ZrSe2 (space group P-3m1)
functional: HSE06+D3
calculated band gap: 0.55 eV
experimental value: band gap = 1.2 eV (1T)

Rb2(N3)Br (space group I4/mmm), gap: HSE06
functional: the Bethe-Salpeter equation (on r2SCAN's bands, from HSE06's gap)
photon energy of the first bright exciton (counted from HSE06's gap): 4.80 eV

LaIBr2 (space group P21/m)
functional: HSE06 hybrid DFT
calculated band gap: 3.85 eV

CsGa3 (space group I-4m2)
functional: r2SCAN with independent particles and r2SCAN's gap, at long wavelengths
long-wave birefringence by independent particles: 0.858
long-wave refractive index by independent particles: 5.40

GaSe (space group P-3m1), carriers: electrons
functional: a model fitted to full electron-phonon transport (PBEsol, on bands fitted to HSE06's)
best power factor with electrons, as a mean over directions, by a model fitted to full matrix elements: 7.1 μW/(cm K²)

Ni2BiTe (space group P-6m2)
functional: phonons alone in PBEsol, at 300 K
mean free path of electrons at 300 K: 6.9 nm

Na3Ca2SbO6 (space group C2/m)
functional: r2SCAN meta-GGA
net moment: 0.00 μB per atom

SrRhPdH3 (space group I4mm)
functional: GGA-PBEsol
energy of formation: -0.38 eV per atom

wurtzite BP
functional: HSE06 hybrid DFT
energy of formation: -0.48 eV per atom
experimental value: BP (F-43m): formation enthalpy = -115 kJ/mol (give or take 0.024, from β-rhombohedral boron and white phosphorus, at 298 K, by fluorine combustion calorimetry)

Sr2IrNbO6 (space group I4/m)
functional: r2SCAN+rVV10
energy of formation: -2.67 eV per atom

RbNaSn2P2 (space group P-6m2)
functional: optB88-vdW
density: 3.91 g/cm³

Lu2GeTe (space group R-3m)
functional: r2SCAN+rVV10
volume: 25.5 Å³ per atom

NaMgBi (space group P63mc)
functional: r2SCAN+rVV10
net moment: 0.00 μB per atom

ZrI (space group P4/nmm)
functional: r2SCAN+rVV10, for the best-conducting or the mean polarisation
photon energy at which transitions between bands give an ε2 of 1 for the best-conducting or the mean polarisation: 0.40 eV
energy of the lowest plasmon for the best-conducting or the mean polarisation: 1.31 eV

CaPtIn2 (space group Cmcm)
functional: r2SCAN meta-GGA
share of sunlight that a flat surface absorbs: 41 %
plasmonic quality −ε1/ε2 at 633 nm: 0.17
reflectance at 633 nm: 55 %
transmittance of daylight through a film 10 nm thick: 29 %
contrast of the reflectance between polarisations at 633 nm: 4 points
mean ε2 of the transitions between bands from 800 to 2500 nm: 23.0

Tb5O4I3Cl4 (space group P3)
functional: r2SCAN+rVV10
density: 5.45 g/cm³
energy above competing phases: 36 meV/atom

BeMo2O7 (space group C2)
functional: r2SCAN meta-GGA
volume: 11.4 Å³ per atom

BaYNi4P4 (space group P4/mmm)
functional: r2SCAN meta-GGA
width of the hyperbolic range of photon energy: 0.00 eV
chroma C*: 8
lightness L*: 71
redness a*: -6
yellowness b*: 6
least plasma energy over polarisations: 2.67 eV

Li4TmCuO4 (space group C2/m)
functional: r2SCAN meta-GGA
energy of formation: -2.19 eV per atom

alpha-Li3BN2
functional: r2SCAN meta-GGA
static permittivity: 16.3

Cs12Zr6AsF33 (space group P1)
functional: r2SCAN meta-GGA
electronic permittivity: 2.62
lowest optical vibration: 23 cm⁻¹
highest vibration at Γ, with the longitudinal shift: 568 cm⁻¹
largest principal Born charge of Zr: 11.27 e
largest principal refractive index: 1.75

MgIn2Te3 (space group Immm), wavelength: 1064, thickness: 10
functional: GGA-PBEsol
yellowness b*: 4
chroma C*: 6
share of sunlight that a flat surface absorbs: 51 %
transmittance of daylight through a film 10 nm thick: 26 %
width of the hyperbolic range of photon energy: 0.23 eV
contrast of the reflectance between polarisations at 1064 nm: 65 points

Tc2RhSi2 (space group I4/mmm)
functional: r2SCAN meta-GGA
energy of formation: -0.49 eV per atom

Pt2Ga3 (space group P-3m1)
functional: r2SCAN meta-GGA
plasma energy in r2SCAN: 5.43 eV
resistivity at 300 K of a square wire 8 nm wide in r2SCAN: 32.1 μΩ cm
phonon-limited resistivity at 77 K by Ziman's formula in r2SCAN: 4.72 μΩ cm
rise of the phonon-limited resistivity with temperature at 300 K in r2SCAN: 0.344 % per K
Drude lifetime of the electrons at 300 K in r2SCAN: 7.4 fs
ratio of the highest to the lowest resistivity by direction in r2SCAN: 2.24

Ti3In4 (space group P4/mbm)
functional: GGA-PBEsol
spin polarisation of the current, negative for the minority spin: 0.0 %

Ca2O (space group R-3m)
functional: r2SCAN meta-GGA
density: 2.49 g/cm³
energy above competing phases: 184 meV/atom
states at Fermi level: 0.16 per eV per atom

Li4O (space group R-3m)
functional: r2SCAN meta-GGA
density: 1.21 g/cm³
cohesive energy: 2.85 eV/atom
states at Fermi level: 0.123 per eV per atom

KSrSbO3 (space group R3m)
functional: r2SCAN+rVV10
energy of formation: -2.12 eV per atom

NaTaO3 (space group R-3)
functional: r2SCAN meta-GGA
remark: without LO-TO splitting
top optical phonon: 797 cm⁻¹

LaScIr2 (space group Fm-3m)
functional: r2SCAN meta-GGA
remark: the magnetic order is undecided
net moment: 0.06 μB per atom

Ba3SrTi3GeO12 (space group P21)
functional: r2SCAN meta-GGA
least principal strain coefficient in a field along the polar axis: -31.2 pC/N
largest coupling of a shear thickness vibration: 60.4 %
largest transverse coefficient e31,f of a clamped film: 9.66 C/m²
largest harvesting figure e31,f²/ε: 53.0 GPa

Cs2K5O2I3 (space group I4/mmm)
functional: r2SCAN+rVV10
remark: without LO-TO splitting
top optical phonon: 323 cm⁻¹